compound  symmetry  theory  result  observed
Fe11O12  P-1, #2  r2SCANh  E_g (r2SCANh) 1.17 eV  -
CuCr2O4  I41/amd  r2SCANh  E_g (r2SCANh) 1.31 eV  -
LiNiSbO4  Imma, #74  r2SCANh  E_g (r2SCANh) 2.73 eV; ΔE_g (smallest vertical gap minus band gap, r²SCANh) 0.00 eV  -
Cs7Ni4F15  P2_1/c, #14  r2SCANh  E_g (r2SCANh) 5.25 eV; ΔE_g (smallest vertical gap minus band gap, r²SCANh) 0.00 eV  -
Mo2O3  R-3c, #167  r2SCANh  E_g (r2SCANh) 2.64 eV; ΔE_g (smallest vertical gap minus band gap, r²SCANh) 0.07 eV  -
cochromite (CoCr2O4)  -  r2SCANh  E_g (r2SCANh) 3.16 eV; ΔE_g (smallest vertical gap minus band gap, r²SCANh) 0.02 eV  band gap = 2.5 eV (single crystal, 10 K, optical conductivity onset from reflectivity)
KGdS2  R-3m, #166  r2SCANh  E_g (r2SCANh) 3.32 eV; ΔE_g (smallest vertical gap minus band gap, r²SCANh) 0.00 eV  KGdS2 (R-3m): band gap = 3.76 eV (doped, band edge in photoluminescence excitation)
CoCrO4  Cmcm, #63  r2SCANh  E_g (r2SCANh) 2.08 eV; ΔE_g (smallest vertical gap minus band gap, r²SCANh) 0.00 eV  -
orthorhombic Cr2Mo3O12  -  r2SCANh  E_g (r2SCANh) 3.73 eV; ΔE_g (smallest vertical gap minus band gap, r²SCANh) 0.03 eV  -
HfVI6  P-31m, #162  r2SCANh  E_g (r2SCANh) 2.48 eV; ΔE_g (smallest vertical gap minus band gap, r²SCANh) 0.05 eV  -